compound  symmetry  theory  V/N [Å^3/atom]  expt.
monoclinic Hg2MgTe4Zn  Cm, No. 8  DFT (r2SCAN)  33.3  -
rhombohedral Al5In3Pt6Si  R3, No. 146  MS-B86bl  17.2  -
SnGe2  Cmcm  PET-OMat-S (machine-learned potential)  27.9  -
tetragonal Al2CuTi  P4/mmm, No. 123  DFT (PBEsol)  14.3  -
trigonal BrCuINa  P3m1, No. 156  DFT (PBEsol)  30.1  -
monoclinic AlCo2Ge2  C2/m, No. 12  PET-OMat-S (machine-learned potential)  13.7  -
AuSnSb  Pbca  PET-MAD-S 1.6 (machine-learned potential)  25.4  -
orthorhombic As2GaIn3Sb2  Amm2, No. 38  DFT (r2SCAN)  30.3  -
Na2ZnSnSSe3  Cm  MACE-MPA-0+D3(BJ) (machine-learned potential)  24.6  -
cubic Al4CoRu7Ta4  P-43m, No. 215  DFT (PBEsol)  14.2  -
tetragonal Cs3O4Ta  I-42m, No. 121  r²SCAN+D3(BJ)-ATM  27.3  -
zinc blende indium monobismuthide  -  DFT (r2SCAN)  38.6  InBi (P4/nmm): volume = 29.88 Å³/atom (diffraction)
HfTi3V6Mo4  Cm  PET-MAD-S 1.6 (machine-learned potential)  15.3  -
tetragonal CuIn3La  I4mm, No. 107  PET-OMAD-S (machine-learned potential)  23.3  -
monoclinic Ca2Rh2Sb  C2/c, No. 15  DFT (r2SCAN)  21.9  -
Pt8Te3Se5  Cm  rev-vdW-DF2  21.1  -
monoclinic N3O2Zr8  C2/m, No. 12  r²SCAN+D3(BJ)-ATM  14.7  -
monoclinic As4Ca2In2Sr  C2/m, No. 12  DFT (PBEsol)  28.4  -
LaAlO3  P21/m  DFT (PBEsol)  13.9  LaAlO3 (Pm-3m): volume = 11.11 Å³/atom (diffraction)
monoclinic Cd3MgTe6Zn2  Cm, No. 8  hybrid DFT (HSE06)  32.8  -
Ta4MoWCo10  Fmmm  PET-OMat-S (machine-learned potential)  12.9  -
monoclinic As2Ge3Sb  C2/m, No. 12  rev-vdW-DF2  25.1  -
monoclinic Au2La2Ni  C2/m, No. 12  DFT (PBEsol)  23.3  -
rhombohedral Ag3BiCa4  R-3m, No. 166  vdW-DF-cx  25.7  -
Zr4Co  Ibam  DFT (r2SCAN)  20.6  -
BiSb6As  R3m  PBEsol+D3  28.9  -
Ag4Al5  I4/mmm  DFT (r2SCAN)  16.5  -
Ca3Cu3As2Sb  P-62m  DFT (r2SCAN)  19.8  -
MgCdS2  Pmc21  hybrid DFT (HSE06)  24.0  -
orthorhombic Cu2SSe2Si  Cmc21, No. 36  hybrid DFT (HSE06)  19.8  -
Ga5Ge  Cmmm  DFT (PBEsol)  17.9  -
monoclinic CoGaZr2  P21/m, No. 11  DFT (PBEsol)  17.5  -